DFT results

formula & symmetry & system & method & result & experimental value \\
\hline
WMo2Mn & F-43m & - & MACE-MPA-0 (machine-learned potential) & volume 14.9 Å³/atom & - \\
rubidium hydrogen sulfide & No. 63 & under 6 GPa & HSE06 & calculated smallest direct gap 4.221 eV & - \\
Na4HF3 & Pm-3m & - & HSE06 & calculated smallest direct gap 6.944 eV & - \\
lanthanum dibromide & No. 160 & (0001)-plane biaxial strain: -1.2% & vdW-DF3-opt1 & calculated energy band gap 0.00 eV & - \\
silver aluminum diselenide & No. 115 & (001)-plane biaxial strain: +1.5% & PBEsol & volume 24.3 Å³/atom & unstrained AgAlSe2 (I-42d): volume 23.83 Å³/atom (diffraction) \\
SnSi2 & P3m1 & +3.6% biaxial strain in the (0001) plane & SevenNet-0 (machine-learned potential) & E_strain 18.77 meV atom⁻¹; average in-plane stress (tensile positive) 3.123 GPa & - \\
KRb₃Ag₄Se₄ & No. 107 & - & PBEsol & longitudinal sound velocity v_l (polycrystalline) 2.843 km s⁻¹; aggregate shear-wave velocity V_S 1.536 km s⁻¹; Debye temperature Θ_D from the average sound velocity 170.9 K & - \\
MnCo4Tl2In & Pmmm & - & PBEsol & ρ 11.85 g/cm3; ⟨d_NN⟩ 2.574 angstrom; lattice parameter a 3.134 angstrom; cell parameter along the b axis 4.257 angstrom; c 8.554 angstrom; average Tl-site bond length (14 nearest neighbors) 2.823 angstrom & - \\